DFT results

HgZnSeTe (space group R3m, rhombohedral), under uniaxial strain of +2% in the [11-20] direction by LDA → cell volume per atom 27.4 Å3/atom
ordered GaAs0.5Sb0.5 (space group Pmn21, orthorhombic) by PBEsol (remark: without LO-TO splitting) → highest optical phonon frequency at Γ 254 cm⁻¹
Hf5CN4 (space group R-3m, rhombohedral), -3.6% biaxial strain parallel to (0001) by PBEsol → cell volume per atom 11.1 Å3/atom
cubic TiAl3 by PBE → DOS within ~0.2 eV of E_F 0.589 states/eV per atom, Hill shear modulus 69.76 GPa, VRH Young's modulus 171.9 GPa, energy difference ΔE with respect to the I4/mmm phase 28.25 meV atom⁻¹, Poisson's ratio from the Hill-averaged bulk and shear moduli 0.232, longitudinal sound speed in the polycrystalline material 7.674 km s⁻¹ [expt.: TiAl3 (tI8, I4/mmm): shear modulus 93 GPa (polycrystal, average of single-crystal constants); TiAl3 (I4/mmm): Young's modulus 215 GPa, Poisson's ratio 0.196 (ultrasonic pulse echo)]
ordered GaTe0.25Se0.75 (space group P-3m1, trigonal), P-3m1 ordering, 0% unlike pairs by PBE+D3(BJ) → cell volume per atom 25.9 Å3/atom
VNbS4, isolated sheet by r2SCAN → vacuum work function 6.11 eV
KMnP (space group P4/nmm, tetragonal) by PBEsol → cell volume per atom 25.9 Å3/atom [expt.: volume 23.36 Å³/atom (diffraction)]
B2 RuAl (space group Pm-3m), +2.4% biaxial strain in the (001) plane, other dimensions held by MACE-MPA-0 (machine-learned potential) (remark: without LO-TO splitting) → highest optical phonon frequency at Γ 258 cm⁻¹
SnSi7C4Ge4 (space group P3m1), at 10 GPa by PBEsol (remark: doubtful: the cells may differ in a second way, such as a distortion that only some of them made, so their differences needn't come from the stated change) → volume strain ε_V -9.136 %
LuYO3 (space group P3m1, trigonal) by PBEsol (remark: without LO-TO splitting) → highest optical phonon frequency at Γ 524 cm⁻¹
In6GaP7 (space group R3m, rhombohedral) by PBE → m_h* (harmonic average over directions) 0.140 m_0
TiWO5 (space group Pm, monoclinic), +2% equibiaxial strain in (001), other strain components zero by PBEsol → m_e* 0.78 m_0